r²SCAN predicts that orthorhombic KAuS in Cmcm, #63 has a lattice constant a of 6.318 angstrom, a b-axis length of 7.849 angstrom and a unit-cell parameter c of 6.674 angstrom. Measurements on it find a = 6.304, b = 7.85, c = 6.52 Å (diffraction, on the paper's own axes). PBE predicts that rhombohedral Y3InN4 in R-3m, #166 has a lattice constant a of 3.457 angstrom, a unit-cell parameter c of 33.14 angstrom, a mass density of 6.355 g/cm^3, a mean nearest-neighbor separation of 2.420 angstrom and an In–neighbour distance averaged over the 6 closest atoms of 2.406 angstrom. PBE gives a free-standing 2D crystal of ReMoO6 a lattice constant a of 3.759 angstrom, a b-axis length of 3.785 angstrom, a mean nearest-neighbor separation of 1.811 angstrom, a vertical height h between the lowest and highest atoms of 6.319 angstrom and an average Mo nearest-neighbor distance of 1.673 angstrom. PBE predicts that beta-GaAlO3 has a lattice constant a of 12.16 angstrom, a b-axis length of 2.992 angstrom, a unit-cell parameter c of 5.785 angstrom, a mass density of 4.710 g/cm^3, a mean nearest-neighbor separation of 1.866 angstrom and an angle β between the conventional lattice vectors a and c of 104.3 °. PBE gives cubic MoCoSi in F-43m, #216 a lattice constant a of 5.546 angstrom, a mass density of 7.124 g/cm^3, a mean nearest-neighbor separation of 2.402 angstrom and a shortest interatomic contact of 2.402 angstrom. PBE gives orthorhombic InAl2N3 in Cmc21, #36 a lattice constant a of 3.256 angstrom, a b-axis length of 17.14 angstrom and a unit-cell parameter c of 5.274 angstrom. PBEsol predicts that a substitutional platinum impurity at the palladium site in tetragonal Ti2PdZn in P4/mmm, #123 (biaxial ε∥ = -1% on (001), doping level 1/8) has a lattice constant a of 3.157 angstrom, a unit-cell parameter c of 6.039 angstrom, a doped-site bond distance d_avg, averaged over the 14 nearest neighbours of 2.883 angstrom and a volume change per atom of 0.015 %. PBEsol predicts that Ti3Cr2N5 in C2/m has a lattice constant a of 9.582 angstrom, a b-axis length of 2.963 angstrom, a unit-cell parameter c of 7.195 angstrom, a mass density of 5.910 g/cm^3, a mean nearest-neighbor separation of 2.047 angstrom and an angle β between the conventional lattice vectors a and c of 119.1 °. PBEsol predicts that trigonal ScInN2 in P3m1, #156 has a lattice constant a of 3.239 angstrom and a unit-cell parameter c of 15.64 angstrom. LDA predicts that zinc-blende GaSb in F-43m has a lattice constant a of 6.057 angstrom, a mass density of 5.724 g/cm^3, a mean nearest-neighbor separation of 2.623 angstrom and a shortest interatomic contact of 2.623 angstrom. As measured, GaSb (F-43m) has a = 6.096 Å (zincblende, 298 K) and a density of 5.62 g/cm³ (298 K). r²SCAN predicts that a substitutional indium impurity at the germanium site in rhombohedral Ru4GeSi3 in R3, #146 (1/4 substitution) has a lattice constant a of 6.695 angstrom, a unit-cell parameter c of 8.393 angstrom, a doped-site bond distance d_avg, averaged over the 13 nearest neighbours of 2.797 angstrom and a volume change per atom of 1.518 %. PBEsol predicts that BaSn2 in P-3m1 has a lattice constant a of 4.681 angstrom and a unit-cell parameter c of 5.420 angstrom. Measurements on BaSn2 (P-3m1) find a = 4.652, c = 5.546 Å (293 K, diffraction). PBE+D3(BJ) predicts that trigonal In3GaTeSe3 in P3m1, #156 has a lattice constant a of 4.041 angstrom, a unit-cell parameter c of 16.86 angstrom, a mass density of 5.423 g/cm^3, a mean nearest-neighbor separation of 2.652 angstrom and a Ga–neighbour distance averaged over the 4 closest atoms of 2.657 angstrom. PBE predicts that a substitutional sulfur impurity at the phosphorus site in tetragonal LiCu2P2 in I4/mmm, #139 (25% S doping) has a lattice constant a of 3.962 angstrom, a unit-cell parameter c of 9.593 angstrom, a doped-site bond distance d_avg, averaged over the 5 nearest neighbours of 2.425 angstrom and a volume change per atom of 3.037 %. PBEsol gives Mg substituting for Al in zinc-blende AlAs in F-43m (1 in 16) a lattice constant a of 5.702 angstrom, a doped-site bond distance d_avg, averaged over the 4 nearest neighbours of 2.566 angstrom and a volume change per atom of 0.910 %. PBEsol gives a substitutional carbon impurity at the nitrogen site (next to 4 Sc and 2 Y) in tetragonal YScN2 in P4/mmm, #123 (1/16 substitution) a lattice constant a of 3.326 angstrom, a unit-cell parameter c of 4.672 angstrom, a doped-site bond distance d_avg, averaged over the 6 nearest neighbours of 2.364 angstrom and a volume change per atom of 0.650 %. PBE+D3(BJ) predicts that rhombohedral Ga4TeSeS2 in R3m, #160 has a lattice constant a of 3.767 angstrom and a unit-cell parameter c of 47.08 angstrom. r²SCAN gives a substitutional magnesium impurity at the titanium site in FeB-type TiB (1/16 substitution) a lattice constant a of 6.120 angstrom, a b-axis length of 3.052 angstrom, a unit-cell parameter c of 4.563 angstrom, a doped-site bond distance d_avg, averaged over the 7 nearest neighbours of 2.433 angstrom and a volume change per atom of 0.571 %. PBEsol gives trigonal CoNi2 in P-3m1, #164 a lattice constant a of 2.452 angstrom, a unit-cell parameter c of 6.021 angstrom, a mass density of 9.339 g/cm^3, a mean nearest-neighbor separation of 2.447 angstrom and a shortest interatomic contact of 2.447 angstrom. PBE+D3(BJ) predicts that a substitutional bromine impurity at the selenium site in trigonal HfSe2 in P-3m1, #164 (biaxial ε∥ = -0.75% on (0001), 5.56% Br) has a lattice constant a of 3.687 angstrom, a unit-cell parameter c of 6.128 angstrom, a doped-site bond distance d_avg, averaged over the 3 nearest neighbours of 2.789 angstrom and a volume change per atom of 0.527 %. PBEsol gives a substitutional germanium impurity at the aluminum site in trigonal Cu2GaAlO4 in P-3m1, #164 (biaxial ε∥ = -1.2% on (0001), doping level 1/4) a lattice constant a of 2.877 angstrom, a unit-cell parameter c of 11.56 angstrom, a doped-site bond distance d_avg, averaged over the 6 nearest neighbours of 1.961 angstrom and a volume change per atom of 1.220 %. PBE predicts that hexagonal NaO in P-62m, #189 has a lattice constant a of 6.279 angstrom and a unit-cell parameter c of 4.508 angstrom. When it is measured, a = 6.22, c = 4.47 Å (hexagonal). PBEsol predicts that monoclinic Sc3InN4 in C2/m, #12 has a lattice constant a of 20.95 angstrom, a b-axis length of 3.200 angstrom, a unit-cell parameter c of 5.539 angstrom, a mass density of 5.494 g/cm^3, a mean nearest-neighbor separation of 2.231 angstrom and an angle β between the conventional lattice vectors a and c of 95.39 °. PBE gives a substitutional titanium impurity at the manganese site in tetragonal MnGaGe in P4/nmm, #129 (12.5% Ti doping) a lattice constant a of 3.959 angstrom, a unit-cell parameter c of 5.980 angstrom, a doped-site bond distance d_avg, averaged over the 12 nearest neighbours of 2.719 angstrom and a volume change per atom of 2.569 %.